Computed values

* Tl2Ga2SeTe3 in Fmm2, -1.5% uniaxial strain along [100]: DFT (LDA) average volume per atom 28 Å³/atom
* MnTiCa2O6 in No. 225, cell parameters taken from Sr2TiMnO6: PBE+U total magnetic moment per atom 0.3 μ_B/atom
* hexagonal close-packed iridium, +1.5% isotropic strain within the (11-20) plane: GFN1-xTB (tight binding) average volume per atom 16 Å³/atom [observed: unstrained Ir (Fm-3m): volume 14.15 Å³/atom (diffraction)]
* ordered Ge0.5Sn0.5Se2 in No. 164, cell parameters taken from TaSnSe4: PBE+D3(BJ) average nearest-neighbour interatomic distance 2.635 Å, ⟨d⟩ from the Ge site to its 6 NNs 2.586 Å
* Hf3S4Se2, atomically thin sheet: DFT (PBE) ionisation energy 6.0 eV
* Ta6O in C2/m, -2% biaxial strain in the (001) plane: DFT (PBEsol) DOS within ~0.2 eV of EF 0.526 states/eV per atom, E_strain 14.50 meV atom⁻¹, average in-plane normal stress (+ tensile, − compressive) -7.268 GPa
* ordered Si0.5Ge0.5 in No. 156, P = 4 GPa: DFT (PBEsol) volume change -4.324 %
* ordered Cd0.5Zn0.5Se0.5Te0.5 in No. 160: DFT (PBEsol) average volume per atom 23 Å³/atom
* anatase TiO2 in I41/amd, -2% uniaxial strain along [110]: PET-OMat-S+D3(BJ) (machine-learned potential) (remark: without LO-TO splitting) highest phonon wavenumber at q = 0 (without LO–TO splitting) 638 cm^-1 [observed: unstrained TiO2 (anatase, I41/amd): highest zone-centre phonon 639 cm⁻¹ (powder, Raman)]
* Cd2Cu3Co3N2 in No. 115, +0.8% isotropic strain within the (001) plane: DFT (PBEsol) DOS within ~0.2 eV of EF 0.432 states/eV per atom, spin polarization near the Fermi level -15.77 %, maximum atom-resolved spin moment 0.893 μB, E_strain 1.358 meV atom⁻¹, average in-plane normal stress (+ tensile, − compressive) 2.423 GPa
* NbScBa2O6 in No. 123, +3% [110] uniaxial strain: hybrid DFT (HSE06) computed smallest direct gap 1.738 eV
* SnZrBa2O6 in No. 225: DFT (r2SCAN) unit-cell edge length a 8.337 Å, mass density 6.655 g/cm^3, average nearest-neighbour interatomic distance 2.250 Å
* MgZn2Se3 in P3m1: rSCAN effective mass of electrons 0.15 m_e
* GeBi2Sb2Te7 in No. 156, -0.8% isotropic strain within the (0001) plane: rev-vdW-DF2 E_strain 0.862 meV atom⁻¹, average in-plane normal stress (+ tensile, − compressive) -0.535 GPa
* NbAlPb2O6 in No. 123: HSE06@PBE computed smallest direct gap 2.279 eV
* Pt (platinum): DFT (LDA) K0 303 GPa [observed: bulk modulus 276.4 GPa (300 K, Vinet fit, shock compression)]